Ga2RuCa [P4/mmm]
functional: SOGGA11
bulk elastic modulus: 76 GPa

InAsO4 [I4_1/a]
functional: PET-OMAD-S (machine-learned potential)
bulk elastic modulus: 151 GPa

ZrZn6 [Fm-3m]
functional: GGA-PBEsol
bulk elastic modulus: 75 GPa

WHfGe2Si2 [P4mm]
functional: PET-OMAD-S (machine-learned potential)
bulk elastic modulus: 158 GPa

ordered Cs0.75Rb0.25Br2 [Cm]
functional: PET-OMat-S+D3(BJ) (machine-learned potential)
bulk elastic modulus: 10 GPa

LaCuC2 [Amm2]
functional: PET-OMat-S (machine-learned potential)
bulk elastic modulus: 123 GPa

Al2Y6N [Fm-3m]
functional: PET-OMAD-S (machine-learned potential)
bulk elastic modulus: 63 GPa

MgNiGa [I4mm]
functional: HSE
bulk elastic modulus: 83 GPa

Cr4Ti4CN3 [I4mm]
functional: MACE-MPA-0 (machine-learned potential)
bulk elastic modulus: 229 GPa

Zn4HgS3Se2 [R3m]
functional: PET-OMAD-S (machine-learned potential)
bulk elastic modulus: 65 GPa

MgSr2BaO [P4/mmm]
functional: GGA-PBEsol
bulk elastic modulus: 32 GPa

Al6ZnY2 [C2/m]
functional: GGA-PBEsol
remark: doubtful: it relaxed to a cell whose proportions differ from the given one's by over 8%
bulk elastic modulus: 82 GPa

AlCs2H5 [P4/mmm]
functional: PET-MAD-S 1.6 (machine-learned potential)
bulk elastic modulus: 17 GPa

WRuCoCu [Pmmm]
functional: GGA-PBEsol
bulk elastic modulus: 283 GPa

anatase TiO2
functional: GGA-PBEsol
bulk elastic modulus: 190 GPa
measured: bulk modulus = 179 GPa (anatase, single crystal, 298 K, high-pressure single-crystal X-ray diffraction)

LaK2RbBr6 [R3]
functional: MACE-MPA-0 (machine-learned potential)
bulk elastic modulus: 12 GPa

SnNaH [P2_1/m]
functional: PBEsol+SOC
bulk elastic modulus: 20 GPa

PbRb2F2Cl2 [I4/mmm]
functional: SevenNet-l3i5 (machine-learned potential)
bulk elastic modulus: 22 GPa

Ga7InSe6S2 [P3m1]
functional: rVV10
bulk elastic modulus: 31 GPa

Zn3Au2Cu [P4/mmm]
functional: GGA-PBEsol
bulk elastic modulus: 140 GPa

Ag3Al2GaSe6 [C2]
functional: SevenNet-0 (machine-learned potential)
bulk elastic modulus: 48 GPa

Mg2Sr3BaSbAs3 [Cm]
functional: HSE
bulk elastic modulus: 39 GPa

AuAg5Hf6 [Cmm2]
functional: PET-OMat-S (machine-learned potential)
bulk elastic modulus: 116 GPa

InRu3Sc2 [Cmmm]
functional: PET-MAD-S 1.6 (machine-learned potential)
bulk elastic modulus: 148 GPa

AuRh2Co [I-4m2]
functional: HSE
bulk elastic modulus: 171 GPa

ZnKSb [F-43m]
functional: GGA-PBEsol
bulk elastic modulus: 35 GPa

PtCuTiMg [F-43m]
functional: GGA-PBEsol
bulk elastic modulus: 144 GPa

Na2RbCs3As2 [P3m1]
functional: GGA-PBEsol
bulk elastic modulus: 12 GPa

Zn4CdSe4Te [Imm2]
functional: MACE-MPA-0+D3(BJ) (machine-learned potential)
bulk elastic modulus: 57 GPa

ordered Na0.25K0.75Br [Cmmm]
functional: MACE-MPA-0 (machine-learned potential)
bulk elastic modulus: 16 GPa

Ga2Al2As3Bi [Fmm2]
functional: GGA-PBEsol
bulk elastic modulus: 62 GPa

GaAlSb2O8 [P2]
functional: GGA-PBEsol
bulk elastic modulus: 202 GPa